| formula | symmetry | measured | method | result |
|---|---|---|---|---|
| Li8BaCd | C2/m, No. 12 | - | r²SCAN+rVV10 | largest atomic moment 0.07 μB; magnetisation 0.01 T; size of the spin polarisation at Fermi level 16 % |
| LiNiSb | R-3m, No. 166 | - | r2SCAN meta-GGA | density 5.61 g/cm³; cohesive energy 3.19 eV/atom; states at Fermi level 0.432 per eV per atom |
| SrSiP2 | I-42d, No. 122 | - | r²SCAN+rVV10 | density 3.25 g/cm³; energy above competing phases 14 meV/atom; cohesive energy 4.30 eV/atom |
| 4H-PbI2 | - | volume = 41.84 Å³/atom (diffraction) | rev-vdW-DF2 | volume 42.5 Å³ per atom |
| Sr3BAsO3 | P6_3/mmc, No. 194 | - | a learned potential, at 300 K with vibrations, on a structure that the potential relaxed and DFT didn't | volume at 300 K with vibrations by a learned potential 19.53 Å³ per atom |
| Hg2PCl2 | C2/m | - | r2SCAN meta-GGA | least direct gap in r2SCAN, from whose bands the model starts 2.56 eV |
| Li3Sn | R-3m | - | r2SCAN meta-GGA | net magnetic moment 0.00 μB per atom |
| Ta2MoTc | Fm-3m, No. 225 | - | r2SCAN meta-GGA | net magnetic moment 0.00 μB per atom |